crystal & space group & case & method & remark & result & experimental value \\
\hline
Ta3NbW2Cu2 & Pmm2 & - & MACE-MPA-0 (machine-learned potential) & - & volume 16.2 Å³ per atom & - \\
tetragonal rutile vanadium(IV) oxide & - & +1.2% [110] uniaxial strain & SevenNet-l3i5 (machine-learned potential) & - & volume 10.4 Å³ per atom & unstrained VO2 (P42/mnm): volume 9.77 Å³/atom (diffraction) \\
CoCu3 & Pm-3m & spins parallel & BEEF-vdW & - & volume 12.0 Å³ per atom & - \\
BaCaAl4O8 & Pm & -1.5% biaxial strain in the (100) plane & HSE12 & - & onset of strong absorption (10 per μm) 7.548 eV; reflectance at 589 nm 7.111 %; refractive index at 589 nm 1.727; extinction coefficient at 589 nm 0.000; refractive index at 193 nm 1.928; extinction coefficient at 193 nm 0.000 & - \\
Fe2Pt7 & No. 162 & +1.5% [0001] uniaxial strain & PBEsol & - & density of states within about 0.2 eV of the Fermi level 0.943 states/eV per atom; spin polarisation near the Fermi level -23.67 %; largest spin moment on one atom 3.098 μB; orbital moment of the most magnetic element 0.078 μB; energy relative to the unstrained cell 2.996 meV/atom; uniaxial stress, positive in tension 4.264 GPa & - \\
Mn2FePtPd2 & P4mm & on the lattice of Mn2FePtNi2 & PBEsol & - & mean distance to the nearest neighbour 2.539 Å; mean distance from the Pd site to its 12 nearest neighbours 2.600 Å & - \\
Mg2CdZnO4 & Pm & - & r²SCAN & - & theoretical smallest direct gap 1.964 eV & - \\
RuNiAl2 & No. 123 & ε_biax = +3% in the (100) plane & LAK & - & theoretical band gap 0.00 eV & - \\
NaLiGeTeO6 & No. 146 & ε_biax = +1% in the (0001) plane & HSE06 & - & theoretical band gap 4.98 eV & - \\
TiNi4Au & F-43m & at 5 GPa & r²SCAN & - & volume 12.0 Å³ per atom & - \\
Ca3NiMnO6 & R-3c & -3.6% biaxial strain in the (11-20) plane, other dimensions held & PBEsol+U & not the ground state & net moment 0.45 μB per atom & - \\
Sr4PBiS & No. 107 & P = 1 GPa & HSE06 & - & change in volume -2.665 % & - \\